DFT results

## monoclinic YScIn2N4 in C2/m
DFT (LDA) results
average electron effective mass: 0.20 m₀

## hexagonal LuCuGa in P63/mmc
hybrid DFT (HSE06) results
remark: without LO-TO splitting
top zone-centre optical mode: 213 cm-1

## tetragonal CaSnSe2 in P4/mmm
HISS results
atomic volume: 27 Å^3/atom

## AgAl2S3I in Cm
hybrid DFT (HSE06) results
remark: doubtful: it includes the strain energy of another functional's geometry
ΔE_f: -1.0 eV per atom

## orthorhombic Hf2Ti2CN3 in Cmmm
DFT (PBEsol) results
incompressibility: 273 GPa

## tetragonal BaZnAsF in P4/nmm
DFT (LDA) results
ΔE_f: -2.0 eV per atom

## PtTe2 in P-3m1, -2.4% biaxial strain in the (0001) plane
PBEsol+SOC results
remark: doubtful: it relaxed to a cell whose proportions differ from the given one's by over 8%
atomic volume: 24 Å^3/atom
lab value: unstrained PtTe2 (P-3m1): volume 24.43 Å³/atom (diffraction)

## orthorhombic MgBeSe2 in Pmc21
PET-OMat-S+D3(BJ) (machine-learned potential) results
atomic volume: 21 Å^3/atom

## monoclinic CaMg3Se4 in Cm
DFT (r2SCAN) results
remark: without LO-TO splitting
top zone-centre optical mode: 303 cm-1

## monoclinic Rb2AuCuSe2 in C2/m, +2% uniaxial strain along [001], other dimensions held
DFT (r2SCAN) results
remark: without LO-TO splitting
top zone-centre optical mode: 306 cm-1

## tetragonal TiTa3 in P4/mmm
EAM (force field) results
atomic volume: 18 Å^3/atom

## CsRbLiRhBr6 in P3m1, +3% biaxial strain in the (11-20) plane, other dimensions held
DFT (r2SCAN) results
calculated minimum direct energy gap: 1.879 eV

## MoZn3 in Pmm2, on the lattice of MoPd3
vdW-DF-cx results
DOS within ~0.2 eV of E_F: 0.391 states/eV per atom
mean carrier speed at the Fermi energy: 4.285 10⁵ m/s

## PdAu2Zn2 in R-3m, -1.5% biaxial strain in the (0001) plane, other dimensions held
DFT (PBEsol) results
lowest ω_opt(Γ) (< 0 if imaginary): 104.4 cm-1

## hexagonal LuCuGe in P63mc
PET-MAD-S 1.6 (machine-learned potential) results
ΔE_f: -0.7 eV per atom

## orthorhombic RbSc2Cl7 in Cmmm, +3% biaxial strain in the (001) plane, other dimensions held
DFT (LDA) results
strain-induced change in total energy: 15.44 meV per atom
average in-plane stress (σ_xx + σ_yy)/2 (tensile > 0): 3.118 GPa

## orthorhombic Si2CN4 in Aea2, +0.5% biaxial strain in the (001) plane
SevenNet-0+D3(BJ) (machine-learned potential) results
strain-induced change in total energy: 0.753 meV per atom
average in-plane stress (σ_xx + σ_yy)/2 (tensile > 0): 1.827 GPa

## SiGeO4 in I-4
r2SCAN+D3(BJ) results
atomic volume: 15 Å^3/atom

## rhombohedral MgInAlO4 in R3m
DFT (r2SCAN) results
a-axis length: 3.280 Å
cell length c: 25.11 Å
mass density: 4.900 g/cm³
avg. NN distance r_NN: 1.939 Å
min. Al–1NN distance: 1.851 Å
first-shell Al bond distance (max.): 1.894 Å

## tetragonal zinc germanate (Zn2GeO4) in I-42m, on the lattice of Zn2SiO4
GAM results
average electronic part of the relative permittivity: 3.369
static refractive index n(0) averaged over directions: 1.835
Δn (n_e − n_o): 0.001
lab value: unstrained Zn2GeO4 (hexagonal, R-3): refractive index 1.769 (at 589 nm, in the basal plane)

## trigonal CsPbIrH6 in P3m1
DFT (LDA) results
G_VRH: 13.06 GPa
VRH-averaged elastic modulus E: 33.34 GPa
c11: 55.15 GPa
c12: 21.33 GPa
c13: 12.15 GPa

## trigonal Nb2WVC4 in P3m1
DFT (PBEsol) results
intrinsic resistivity at 300 K: 56 μΩ-cm

## tetragonal ordered CdSe0.125Te0.875 in P-42m, on the lattice of Hg8SeTe7
DFT (PBEsol) results
avg. NN distance r_NN: 2.771 Å
mean distance between the cadmium site and the 4 closest atoms: 2.800 Å

## rhombohedral MgHg6Te7 in R3m, +1.6% uniaxial strain along [0001], other dimensions held
DFT (PBEsol) results
strain-induced change in total energy: 1.787 meV per atom
uniaxial normal stress (compression negative): 1.038 GPa